Calculated properties

Within B3LYP, K2PdSe10 (No. 55) (geometry from r2SCAN plus rVV10 nonlocal correlation) (remark: it relaxed far from the starting structure) is found to have a calculated smallest direct band-gap energy Eg,dir of 1.99 eV.
Within HSE06+D3, AlClO (No. 59) is found to have a V/N of 14.5 A^3/atom. Measurements on it find a volume of 16.71 Å³/atom (diffraction).
Within revPBE, Cs2HgSn3S8 (P212121) (remark: it relaxed far from the starting structure) is found to have a cell parameter a of 8.053 Å, a b-axis length of 14.598 Å and a c-axis length of 18.660 Å. As measured, it has a = 7.667, b = 12.341, c = 17.901 Å (293 K, diffraction, on the paper's own axes).
Within PBE+D3, rock-salt BaS (No. 225) is found to have a rigidity modulus μ of the isotropic aggregate of 25.4 GPa, an isotropic Young's modulus of 64.2 GPa, a polycrystalline Poisson's ratio ν of 0.261, a C11 of 102 GPa, a C12 of 16.2 GPa and a C13 of 16.2 GPa.
Within revTPSS, InNaO6Te2 (No. 61) is found to have a calculated smallest direct band-gap energy Eg,dir of 3.05 eV.
GaKSe4Sn (No. 23) (geometry from r2SCAN plus rVV10 nonlocal correlation) was studied in DD-r²SCANH with spin-orbit coupling, where its calculated Eg equals 3.14 eV. In the lab, GaKSe4Sn (γ, cubic, Pa-3) shows a band gap of 2.1 eV.
Within DFT-HSE06, I4SeTl6 (No. 128) is found to have a calculated smallest direct band-gap energy Eg,dir of 2.28 eV. Measurements on it find an optical gap of 1.86 eV (at an unstated temperature).
Within rVV10, B4C (No. 8) is found to have a longitudinal acoustic velocity (vL) of 14.2 km/s, a S-wave velocity VS of 8.99 km/s and a Debye characteristic temperature of 1513 K. In the lab, B4C (R-3m) shows a longitudinal speed of sound of 13.3 km/s and a transverse speed of sound of 8.7 km/s (ceramic, hot-pressed, 99.5% dense). In the lab, B4C (rhombohedral, R-3m) shows a Debye temperature of 1300 K.